hexagonal Sc3In / r²SCAN-L / cell volume per atom: 23.1 Å³ per atom; vs measured: volume 23.13 Å³/atom (diffraction)